DFT results

Crystal & Symmetry & Functional & Result & experimental value \\
\hline
NiCs$_{2}$Te$_{3}$ & P2$_{1}$/m & HSE06 & computed least direct gap 1.47 eV; computed band gap with spin-orbit coupling 1.36 eV & - \\
SrB2S4 & R-3 & HSE06 & computed least direct gap 3.94 eV; computed band gap with spin-orbit coupling 3.94 eV & - \\
Zn$_{2}$SrO$_{3}$ & Immm & HSE06 & computed least direct gap 3.62 eV; computed band gap with spin-orbit coupling 2.98 eV; density 5.96 g/cm³; energy above competing phases 45 meV/atom & - \\
KLa3Hf4Sb2Te2O24 & P-3 & HSE06 & computed least direct gap 5.15 eV & - \\
CuLiSiS$_{3}$ & Cc & HSE06 & computed least direct gap 3.15 eV & - \\
Ba$_{10}$O$_{26}$P$_{6}$ & P-1 & HSE06 & computed least direct gap 4.55 eV & - \\
Cu$_{3}$TaPo$_{4}$ & P-43m & r2SCANh & computed least direct gap 2.09 eV; density 8.81 g/cm³; energy above competing phases -67 meV/atom & - \\
kotoite-type cadmium orthoborate & - & HSE06 & computed least direct gap 3.23 eV & - \\
Sn$_{3}$Mg$_{2}$Se$_{8}$ & P4$_{3}$32 & HSE06 & computed least direct gap 1.21 eV & - \\
Sn$_{3}$Ge$_{20}$ & Pm-3n & HSE06 & computed least direct gap 1.83 eV & - \\
WAgS$_{2}$I & P2/c & r2SCAN+rVV10 & computed least direct gap 1.70 eV & - \\
MgB2C2 & Pnnm & HSE06 & computed least direct gap 2.59 eV; density 2.53 g/cm³ & - \\
CuKCsPO$_{4}$ & P2$_{1}$2$_{1}$2$_{1}$ & HSE06 & computed least direct gap 4.19 eV & - \\
SrO & P-3m1 & r2SCAN & computed least direct gap 3.84 eV & SrO (NaCl structure, Fm-3m): smallest direct gap 5.79 eV (2 K, at X) \\
Ti$_{2}$Sc$_{2}$N$_{5}$H & C2 & HSE06 & computed least direct gap 2.46 eV; density 4.13 g/cm³; energy above competing phases 88 meV/atom & - \\
Ca3Zr2O7 & Cmc21 & r2SCAN & computed least direct gap 4.67 eV & - \\
AlW2O6 & P42/mnm & r2SCAN & computed least direct gap 0.27 eV & - \\
Sc$_{2}$Ca$_{9}$O$_{12}$ & Cmcm & HSE06 & computed least direct gap 5.16 eV; density 3.51 g/cm³; energy above competing phases 44 meV/atom & - \\
BiSr$_{2}$SbO$_{6}$ & P2$_{1}$/c & HSE06 & computed least direct gap 3.98 eV; computed band gap with spin-orbit coupling 2.80 eV & - \\
CuAlF6 & R-3 & r2SCAN & computed least direct gap 2.02 eV & - \\
lithium metagermanate & C2/c & PBEsol & computed least direct gap 4.61 eV & Li2GeO3 (Cmc21): optical gap 6.0 eV \\
Sc$_{2}$GeO$_{5}$ & Pnma & HSE06 & computed least direct gap 5.34 eV; computed band gap with spin-orbit coupling 5.32 eV; density 4.69 g/cm³; energy above competing phases 73 meV/atom & - \\
ZnCaGe$_{2}$N$_{4}$ & I-4 & HSE06 & computed least direct gap 3.05 eV & - \\
VNbO$_{5}$ & P2$_{1}$/m & HSE06 & computed least direct gap 3.35 eV; computed band gap with spin-orbit coupling 3.27 eV & - \\
hydridosilsesquioxane & R3m & HSE06 & computed least direct gap 8.18 eV & - \\
CuAsO$_{3}$ & R-3 & HSE06 & computed least direct gap 0.90 eV & - \\
Cs2KB6O10Br & Cm & HSE06 & computed least direct gap 6.51 eV; computed band gap with spin-orbit coupling 6.37 eV & - \\
Cs6InAs3 & P21/m & HSE06 & computed least direct gap 1.42 eV & - \\
K2SnCl4 & Cc & HSE06 & computed least direct gap 4.88 eV; computed band gap with spin-orbit coupling 4.69 eV & - \\
Ge$_{3}$As$_{2}$Te$_{6}$ & P6$_{3}$mc & HSE06 & computed least direct gap 0.65 eV & - \\
Nb$_{4}$Sc$_{4}$F$_{27}$ & P-1 & r2SCAN & computed least direct gap 0.49 eV & - \\
SrNa$_{3}$Cs$_{4}$SbTe$_{3}$ & C2/m & HSE06+D3 & computed least direct gap 2.22 eV; computed band gap with spin-orbit coupling 2.10 eV; density 4.22 g/cm³; energy above competing phases 37 meV/atom & - \\